First-principles data

When cotunnite HfO2 (space group Pnma) (+2% uniaxial strain along [010]) is calculated with GW (G0W0 from HSE06), the theoretical lowest direct band-gap energy E_dir is 5.449 eV and the median of the optical transition energies is 10.81 eV. As measured, unstrained HfO2 (phase not stated) has a smallest direct gap of 5.9 eV.

When trigonal ordered In0.75Al0.25Sb0.5As0.5 (space group No. 156) is calculated with MS0, the mean atomic volume is 30.3 Å3/atom.

We ran PBEsol on orthorhombic AlCo4Mn3 (space group No. 65) ((001) biaxial strain, ε = +2.25%) and found that its d_max from Mn to its first coordination shell is 2.450 Å and its strain component in the direction normal to (001) is -2.182 %.

When orthorhombic Cr2B3 (space group No. 63) (uniaxial strain ∥ [010]: -1%) is calculated with BEEF-vdW, the DOS within ~0.2 eV of E_F is 0.685 states/eV per atom, the strain energy is 1.430 meV/atom and the uniaxial normal stress (compression negative) is -5.384 GPa.

When 6H-zinc(II) sulfide (uniaxial strain ∥ [11-20]: +3%) is calculated with PBEsol, the direction-averaged hole mass m_h (harmonic mean) is 0.388 m₀, the strain energy is 4.699 meV/atom and the uniaxial normal stress (compression negative) is 2.703 GPa. Experimentally, unstrained ZnS (phase not stated) has a hole mass of 0.58 m_e (300 K, zincblende and wurtzite not distinguished).

When Cr3PtAu4 (space group P2/m) (+2.4% uniaxial strain along [100]) is calculated with r2SCAN, the DOS within ~0.4 eV of E_F is 0.520 states/eV per atom, the highest spin moment of any atom is 3.834 Bohr magnetons, the strain energy is 3.897 meV/atom and the uniaxial normal stress (compression negative) is 3.342 GPa.

We ran r2SCAN+D3(BJ) on Zn2Al2S2Se3 (space group P-3m1) and found that its ρ is 4.281 g/cm³, its mean NN distance is 2.352 Å, its cell length a is 3.751 Å, its lattice parameter c is 15.46 Å and its mean bond length between the Zn site and its 6 nearest neighbours is 2.580 Å.

When CS2 (space group C2/c) is calculated with r2SCAN+D3(BJ), the arithmetic mean of the Voigt and Reuss shear moduli is 3.31 GPa and the Young's modulus (Voigt–Reuss–Hill average) is 8.41 GPa.

We ran HSE06 on monoclinic ordered Cu2ZrTe2.5S0.5 (space group No. 8) and found that its theoretical band gap is 0.66 eV.

When dolomite CaMgC2O6 (space group R-3) (+1.6% uniaxial strain along [11-20], other dimensions held) is calculated with PBEsol (remark: without LO-TO splitting), the ω_max(Γ) is 1430 1/cm. In the lab, unstrained CaMgC2O6 (R-3) shows a highest zone-centre phonon of 1441 cm⁻¹ (295 K, Raman).

When orthorhombic ordered Ga0.8Al0.2As0.4Sb0.6 (space group No. 44) (+2% equibiaxial strain in (100), other strain components zero) is calculated with HSE06, the mean NN distance is 2.560 Å, the smallest first-neighbour distance of arsenic is 2.507 Å and the d_max from As to its first coordination shell is 2.539 Å.

When tetragonal Mn2CeBaO6 (space group No. 123) is calculated with PBEsol, the mean atomic volume is 11.5 Å3/atom.

When tetragonal ordered Sn0.75Ge0.25Te0.125Se0.875 (space group No. 139) is calculated with PBEsol, the mean atomic volume is 25.8 Å3/atom.

We ran r2SCAN on monoclinic GaAl5PAs2Sb3 (space group No. 8) and found that its enthalpy of formation is -0.40 eV/atom.

When tetragonal CuSrGe3 (space group No. 107) is calculated with BEEF-vdW, the DOS within ~0.2 eV of E_F is 0.263 states/eV per atom.

We ran PBEsol on rhombohedral HgCo4Sc3 (space group No. 166) and found that its mean atomic volume is 14.4 Å3/atom.

We ran PBEsol on cubic manganese aluminum (MnAl) (space group No. 221) ((001) biaxial strain, ε = +0.8%) and found that its net spin moment is 0.93 μB/atom.

We ran PBEsol on monoclinic Mn3AsCl2Br (space group No. 6) (lattice fixed to that of Cd3AsCl2Br) and found that its highest spin moment of any atom is 4.423 Bohr magnetons.

We ran PET-MAD-S 1.6 (machine-learned potential) on trigonal CdPbSe2 (space group No. 156) and found that its frequency of the lowest Γ-point optical mode (negative values denote imaginary frequencies) is -28.61 1/cm.

When La3LuBiSb3 (space group Amm2) (+0.75% biaxial strain in the (001) plane) is calculated with PET-OMAD-S (machine-learned potential) (remark: doubtful: it relaxed to a cell whose proportions differ from the given one's by over 8%), the strain energy is 1.001 meV/atom and the average in-plane stress (tensile positive) is 0.659 GPa.

We ran PBEsol+DMFT on tetragonal PtRh2Sc3 (space group No. 123) ((001) biaxial strain, ε = -2%) and found that its maximum PM-phase persistent d-shell moment is 0.024 Bohr magnetons, its highest instantaneous on-site magnetic moment of the d electrons is 1.175 Bohr magnetons and its effective mass enhancement is 1.029.

When tetragonal Al2AgLiSe4 (space group No. 82) is calculated with r2SCAN, the direction-averaged hole mass m_h (harmonic mean) is 1.442 m₀, the arithmetic mean of the Voigt and Reuss shear moduli is 19.32 GPa, the Young's modulus (Voigt–Reuss–Hill average) is 51.16 GPa, the elastic tensor component C11 is 66.96 GPa and the elastic tensor component C12 is 36.34 GPa.

When rhombohedral Be4HgSe2Te3 (space group No. 160) is calculated with r2SCAN, the direction-averaged hole mass m_h (harmonic mean) is 0.356 m₀.

We ran r2SCAN on LaCuZn2Si (space group Imm2) and found that its ρ is 6.597 g/cm³, its mean NN distance is 2.611 Å, its cell length a is 4.186 Å, its lattice constant b is 4.220 Å, its lattice parameter c is 10.30 Å and its mean bond length between the Cu site and its 4 nearest neighbours is 2.491 Å.

When tetragonal C3H9In (space group No. 86) (pressure: 4.5 GPa) is calculated with r2SCAN+D3(BJ) (remark: without LO-TO splitting), the ω_max(Γ) is 3232 1/cm.

When monoclinic Rb2GeCl4 (space group No. 12) (lattice fixed to that of Rb2SnCl4) is calculated with BEEF-vdW, the theoretical lowest direct band-gap energy E_dir is 2.974 eV.

We ran HSE06 on A15 CoV3 (uniaxial strain ∥ [001]: -2%) and found that its theoretical band gap is 0.00 eV.

When monoclinic InK4BrCl4 (space group No. 8) ((001) biaxial strain, ε = +1.2%) is calculated with PBEsol, the mean atomic volume is 31.7 Å3/atom.

We ran HSE06 on BaSrRhH5 (space group Imm2) and found that its m_e* is 0.62 m₀.

We ran HSE06 on orthorhombic silver aluminum oxide ((001) biaxial strain, ε = +1%) and found that its photon energy at which the absorption coefficient reaches 10 μm⁻¹ is 4.991 eV, its R(589 nm) is 9.312 %, its 589 nm refractive index is 1.878, its absorption index k at 589 nm is 0.000, its 193 nm refractive index is 2.084 and its absorption index k at 193 nm is 0.499.

When monoclinic HfS2Br2 (space group No. 12) ((001) biaxial strain, ε = +4.5%) is calculated with HSE06+D3, the d_max from S to its first coordination shell is 2.049 Å and the strain component in the direction normal to (001) is -1.798 %.

We ran HSE06 on monoclinic CdCu2SiS2Se2 (space group No. 5) and found that its cell length a is 11.99 Å, its lattice constant b is 5.605 Å, its lattice parameter c is 5.614 Å, its ρ is 4.838 g/cm³, its mean NN distance is 2.277 Å and its β (conventional cell) is 117.0 °.